We ran AM05 on Zr (Fm-3m) and found that its calculated electronic band gap is 0.00 eV. Experimentally, Zr (phase not stated) has a band gap of 0 eV (a metal, no gap).

We ran PBEsol+DMFT on Ti2AlN (P63/mmc) (-1.5% biaxial strain in the (11-20) plane) and found that its calculated electronic band gap is 0.00 eV. In the lab, unstrained Ti2AlN (MAX phase, P63/mmc) shows a band gap of 0 eV (a metal, no gap).

When SiSe₂ (P-3m1, no. 164) is calculated with LDA, the calculated electronic band gap is 0.25 eV. When SiSe2 (phase not stated) is measured, the band gap is 2.4 eV.

When intermetallic ScCo (Cmcm, no. 63) (cell parameters taken from YCo) is calculated with PBEsol, the calculated electronic band gap is 0.00 eV. Experimentally, unstrained ScCo (CsCl type, Pm-3m) has a band gap of 0 eV (a metal, no gap).

We ran HSEsol on SeOCl₂ (P2₁/m, no. 11) and found that its calculated electronic band gap is 3.96 eV.

When Li2MgCdAs2 (P-4m2) is calculated with PBEsol, the calculated electronic band gap is 0.77 eV.

We ran PBEsol on iron selenide (Fe₃Se₄) (C2/m, no. 12) (uniaxial ε_[100] = -3%, ε⊥ = 0) and found that its calculated electronic band gap is 0.00 eV. Experiment gives unstrained Fe3Se4 (C2/m) a band gap of 0 eV (metallic, no gap).

We ran PBEsol on HgPb3Se2Te2 (Cmmm) (-1.2% biaxial strain in the (010) plane) and found that its calculated electronic band gap is 0.00 eV.

When C32H34N2O2S2 (P-1) (at 3 GPa) is calculated with DD-PBE0, the calculated electronic band gap is 1.89 eV.

When manganese sulfide (MnS₂) (R-3m, no. 166) (cell parameters taken from TiS₂) is calculated with HSE06, the calculated electronic band gap is 0.57 eV. When unstrained MnS2 (Pa-3) is measured, the band gap is 2.0 eV (approximate value quoted from Zhou et al.).

We ran r²SCAN on α-Ga₂O₃ (R-3c, no. 167) (strained +2.25% in shear between [11-20] and [1-100]) and found that its calculated electronic band gap is 3.44 eV. As measured, unstrained Ga2O3 (α, corundum, R-3c) has a band gap of 5.1 eV.

When Hf3Co2Ru2Si5 (Pmm2) is calculated with PBEsol, the calculated electronic band gap is 0.00 eV.

We ran HSE06 on Ti2Ag2CoCuAl2 (P-4m2) and found that its calculated electronic band gap is 0.00 eV.

When In2Ga2AsSb3 (R-3m) (-1.5% uniaxial strain along [0001]) is calculated with PBEsol, the calculated electronic band gap is 0.00 eV.

When C₁₀H₁₀F₆IN₂P (C2/m, no. 12) is calculated with HSE06+D3(BJ), the calculated electronic band gap is 4.70 eV.

When cobalt gallium selenide (Co₂Ga₂Se₅) (P-3m1, no. 164) (pressurized to 3 GPa) is calculated with HSE06, the calculated electronic band gap is 0.00 eV.